Calculated properties

## As$_2$BaO$_8$Pb$_2$ (space group P1), +2% biaxial strain in the (010) plane, other dimensions held
DFT-PBE results
electron effective mass: 0.56 m_e

## wurtzite InAs (space group P63mc)
PBEsol+D3(BJ) results
remark: without LO-TO splitting
ω$_{max}$(Γ): 224 cm⁻¹
expt.: InAs (P63mc): highest zone-centre phonon 217.2 cm⁻¹ (nanostructure, 78 K, Raman scattering)

## C$_2$HfTa (space group R-3m)
DFT-PBEsol results
ρ$_{calc}$: 13.75 g cm⁻³
mean nearest-neighbor separation: 2.248 Å
a-axis lattice constant: 3.195 Å
unit-cell edge length c: 15.71 Å
mean bond length between the Ta site and its 6 nearest neighbours: 2.233 Å
expt.: Ta0.5Hf0.5C (alloy, rock salt, Fm-3m): density 13.6 g/cm³ (X-ray diffraction)

## Ni$_3$Pd (space group Cmmm)
DFT-PBE results
electronic DOS in a window of about ±0.2 eV centered on the Fermi energy: 1.586 states/eV per atom
near-E$_F$ spin polarization: -78.88 %
maximum site-projected spin moment: 0.762 Bohr magnetons

## Co$_6$NiPt (space group P4/mmm)
DFT-PBEsol results
heat of formation: 0.0 eV/atom

## Gd3Pd4As2P2 (space group Pmmm)
PBE+U results
a-axis lattice constant: 4.078 Å
unit-cell parameter b: 4.167 Å
unit-cell edge length c: 12.46 Å

## CdCl2 (space group P-4m2)
DFT-PBE results
remark: doubtful: it includes the strain energy of another functional's geometry
structural energy difference relative to the R-3m form: 49.21 meV atom⁻¹

## GeNiSnTi$_5$ (space group Amm2)
DFT-PBE results
electronic DOS in a window of about ±0.2 eV centered on the Fermi energy: 1.061 states/eV per atom

## TaWC2 (space group R-3m)
DFT-PBE results
electronic DOS in a window of about ±0.2 eV centered on the Fermi energy: 0.380 states/eV per atom
mean Fermi speed: 7.353 10⁵ m/s

## GaSbSrZr (space group Amm2)
SevenNet-0 (machine-learned potential) results
remark: doubtful: it relaxed to a cell whose proportions differ from the given one's by over 8%
K$_0$: 57 GPa

## Al$_4$MgO$_8$Pb (space group F-43m)
MACE-MPA-0 (machine-learned potential) results
polycrystalline P-wave velocity: 6.677 km/s
aggregate shear-wave velocity V$_S$: 3.110 km/s
elastic Debye temperature θ$_D$: 468.5 K

## B1 CSi
DFT-PBEsol results
electronic DOS in a window of about ±0.2 eV centered on the Fermi energy: 0.137 states/eV per atom
mean Fermi speed: 5.075 10⁵ m/s

## O$_6$Pb$_2$SnZr (space group Fm-3m)
PW91 results
remark: doubtful
orientationally averaged effective hole mass (harmonic average): 1.621 m_e

## Ga$_4$SSe$_2$Te (space group P3m1), +3% biaxial strain in the (0001) plane
PBE+D3(BJ) results
a-axis lattice constant: 3.934 Å
unit-cell edge length c: 15.51 Å
ρ$_{calc}$: 4.766 g cm⁻³
mean nearest-neighbor separation: 2.496 Å
minimum first-shell distance around S: 2.453 Å
maximum first-shell S–neighbour separation r$_{max}$: 2.453 Å

## MoS$_2$Se$_2$W (space group R3m), at 1 GPa
PBE+D3(BJ) results
V/N: 18 Å³/atom

## 8H-ZnS (space group P63mc), +2% biaxial strain in the (0001) plane
HSE06@PBE results
calculated band gap E$_g$: 3.2 eV
expt.: unstrained ZnS (8H, P63mc): band gap 3.83 eV

## AlB2-type WB2 (space group P6/mmm)
revTPSS results
electronic DOS in a window of about ±0.2 eV centered on the Fermi energy: 0.451 states/eV per atom
mean Fermi speed: 7.390 10⁵ m/s

## AgCuSe (space group Cmcm), +1.8% shear strain between [001] and [100]
DFT-r2SCAN results
remark: without LO-TO splitting
ω$_{max}$(Γ): 219 cm⁻¹

## w-BN, +3% uniaxial strain along [11-20], other dimensions held
GW (G0W0@PBE) results
calculated band gap E$_g$: 6.8 eV
expt.: unstrained BN (h-BN, P63/mmc): band gap 5.97 eV (approximate)

## AlB$_2$P$_2$Sb (space group P3m1)
PBE+D3(BJ) results
calculated E$_g$ (direct): 0.642 eV

## S$_4$TaW, free-standing 2D crystal, +0.75% uniaxial strain in its plane, at right angles to a shortest lattice vector
MACE-MPA-0 (machine-learned potential) results
energy relative to the unstrained structure: 0.555 meV atom⁻¹
2D uniaxial stress σ (positive in tension): 0.776 N/m

## β-InSe
MACE-MPA-0+D3(BJ) (machine-learned potential) results
min. optical phonon freq. at Γ (imag. as negative): 16.33 cm⁻¹

## As$_5$In$_6$Sb (space group P3m1), -1.5% biaxial strain in the (11-20) plane
DFT (LDA) results
calculated band gap E$_g$: 0.0 eV

## In$_2$O$_6$SnZn (space group P-6m2)
DFT-r2SCAN results
a-axis lattice constant: 3.523 Å
unit-cell edge length c: 11.86 Å
ρ$_{calc}$: 6.637 g cm⁻³
mean nearest-neighbor separation: 2.040 Å
minimum first-shell distance around Zn: 2.034 Å
maximum first-shell Zn–neighbour separation r$_{max}$: 2.071 Å

## GeTi (space group P6$_3$/mmc), started as NiAs type
WC results
remark: doubtful: it includes the strain energy of another functional's geometry
structural energy difference relative to the P63/mmc form: -298.7 meV atom⁻¹

## Al4HfZrC5 (space group R3m), +3% biaxial strain in the (0001) plane
DFT-PBEsol results
electronic DOS in a window of about ±0.4 eV centered on the Fermi energy: 0.169 states/eV per atom
energy relative to the unstrained structure: 29.38 meV atom⁻¹
average in-plane stress (tensile positive): 12.66 GPa

## AgSeTe$_2$ (space group I4/mmm)
SCAN results
V/N: 25 Å³/atom

## K2As2SnS6 (space group P-3)
HSE03 results
calculated E$_g$ (direct): 2.304 eV

## AsNb$_2$P$_3$Ta$_2$ (space group C2), -2% uniaxial strain along [100]
PET-OMat-S (machine-learned potential) results
energy relative to the unstrained structure: 7.207 meV atom⁻¹
uniaxial normal stress (compression negative): -7.144 GPa

## MgZnO2 (space group Pmc21), -0.8% uniaxial strain along [100]
DFT-PBEsol results
min. optical phonon freq. at Γ (imag. as negative): 94.96 cm⁻¹

## Al2AsSb (space group F-43m), -1.5% biaxial strain in the (001) plane, other dimensions held
HSE06@PBE results
calculated band gap E$_g$: 1.2 eV

## GeNiTi (space group F-43m), on the lattice of TiNiSn
SevenNet-0+D3(BJ) (machine-learned potential) results
K$_0$: 77 GPa